First-principles data

Task: estimate the HSEsol result for alpha-CsCl in Pm-3m, No. 221.
Answer: formation energy -2.10 eV per atom
Experimentally, it has a formation enthalpy of -433 kJ/mol (298 K).

Task: estimate the RPA result for D022 VPt3 in I4/mmm (on the r2SCAN structure).
Answer: formation energy -0.50 eV per atom
When VPt3 (I4/mmm) is measured, the formation enthalpy is -110 kJ/mol (direct synthesis calorimetry at 1473 K).

Q: What does RPA give for Al1 Ni2 Zr1 in Fm-3m, No. 225 (at the r²SCAN equilibrium geometry) (remark: from hcp Zr)?
A: The formation energy is -0.58 eV per atom.

Q: What does vdW-DF2 give for Ge3 Zr5 in P6<sub>3</sub>/mcm, No. 193?
A: The formation energy is -0.58 eV per atom.

Task: estimate the B3LYP result for GaMo4S8 in F-43m.
Answer: formation energy -0.88 eV per atom

Q: What does r2SCAN0 give for Al1 Ge1 Na1 in P4/nmm, No. 129?
A: The formation energy is -0.27 eV per atom.

Q: What does DFT-LDA give for F4 Sn1 in I4/mmm, No. 139?
A: The formation energy is -2.57 eV per atom.
As measured, it has a formation enthalpy of -1188 kJ/mol (298.15 K).

Q: What does r2SCAN meta-GGA give for wurtzite-stannite Cu<sub>2</sub>CdGeS<sub>4</sub>?
A: The formation energy is -0.52 eV per atom.

Q: What does optB88-vdW give for tetragonal Mn<sub>2</sub>B?
A: The formation energy is -0.39 eV per atom.
In experiments on it, the formation enthalpy is -0.316 eV/atom (tetragonal, 298 K).

Task: estimate the PBE+D3 result for Cr1 P4 in C2/c, No. 15.
Answer: formation energy -0.39 eV per atom

Task: estimate the vdW-DF2 result for AlB2-type MgB2 in P6/mmm.
Answer: formation energy -0.14 eV per atom
Experimentally, it has a formation enthalpy of -13.3 kcal/mol (298 K).

Q: What does r2SCAN+D3 give for monoclinic WO<sub>3</sub> in P2<sub>1</sub>/c, No. 14 (remark: D3 may have made this false)?
A: The formation energy is -2.31 eV per atom.
Experiment gives it a formation enthalpy of -2.1 eV/atom (298 K).

Task: estimate the r2SCANh result for PbVO2(SeO3)F in Pbca.
Answer: formation energy -1.85 eV per atom

Q: What does vdW-DF2 give for N4 Th3 in R-3m, No. 166?
A: The formation energy is -1.77 eV per atom.
In the lab, it shows a formation enthalpy of -309 kcal/mol (298 K).

Task: estimate the revPBE result for gamma-Ag2WO4 in Fd-3m.
Answer: formation energy -1.17 eV per atom
In the lab, Ag2WO4 (phase not stated) shows a formation enthalpy of -221.2 kcal/mol (298 K).

Task: estimate the DFT (PBE) result for LiSrAl3N4 in P-1.
Answer: formation energy -1.14 eV per atom

Task: estimate the r2SCAN+rVV10, corrected for spin-orbit coupling result for Cs1 O12 Se2 Ta3 in P-3m1, No. 164.
Answer: formation energy -2.35 eV per atom

Q: What does SCAN give for orthorhombic CsPbBr<sub>3</sub> in Pnma, No. 62?
A: The formation energy is -1.43 eV per atom.

Q: What does RPBE give for tetragonal TlInTe2 in I4/mcm?
A: The formation energy is -0.39 eV per atom.

Q: What does revPBE+D3 give for Ge3 V5 in I4/mcm, No. 140?
A: The formation energy is -0.46 eV per atom.
As measured, Ge3 V5 (I4/mcm) has a formation enthalpy of -331.8 kJ/mol (tetragonal, 298 K).

Task: estimate the revTPSS result for Au2 Ge2 La1 in I4/mmm, No. 139.
Answer: formation energy -0.66 eV per atom

Task: estimate the vdW-DF3-opt2 result for Pd2Al in Pnma.
Answer: formation energy -0.83 eV per atom

Task: estimate the RPBE result for FeSi-type RuGe.
Answer: formation energy -0.24 eV per atom

Task: estimate the r2SCAN+rVV10 result for RhPb in P6/mmm.
Answer: formation energy -0.14 eV per atom
Experimentally, it has a formation enthalpy of -33 kJ/mol (high-temperature direct synthesis calorimetry).

Task: estimate the vdW-DF2 result for Ge1 Na2 S4 Sr1 in R3c, No. 161.
Answer: formation energy -1.33 eV per atom

Task: estimate the B3LYP result for natisite-type Li<sub>2</sub>TiGeO<sub>5</sub>.
Answer: formation energy -2.56 eV per atom

Task: estimate the r2SCAN+D4 result for Hf1 Mo2 in Fd-3m, No. 227.
Answer: formation energy -0.15 eV per atom
As measured, it has a formation enthalpy of -19.2 kJ/mol (powder, high-temperature direct synthesis calorimetry).

Q: What does revTPSS give for perovskite KNiF3 in Pm-3m?
A: The formation energy is -2.19 eV per atom.

Q: What does DFT (PBEsol) give for CsCl-type ZrCo?
A: The formation energy is -0.30 eV per atom.
Experiment gives ZrCo (Pm-3m) a formation enthalpy of -71.6 kJ/mol (298 K, direct synthesis calorimetry).

Q: What does PET-OMATPES (a learned potential that was trained on r2SCAN), at its own relaxed structure and not DFT's give for tetragonal WSi<sub>2</sub>?
A: The formation energy is -0.30 eV per atom.
In experiments on it, the formation enthalpy is -22.4 kcal/mol (298 K).

Task: estimate the SCAN result for zinc-blende GaAs in F-43m.
Answer: formation energy -0.38 eV per atom
In experiments on it, the formation enthalpy is -74 kJ/mol (zincblende).

Task: estimate the revTPSS result for gamma-CuBr in F-43m, No. 216.
Answer: formation energy -0.06 eV per atom
Experimentally, it has a formation enthalpy of -104.6 kJ/mol, or -0.5421 eV/atom (298 K).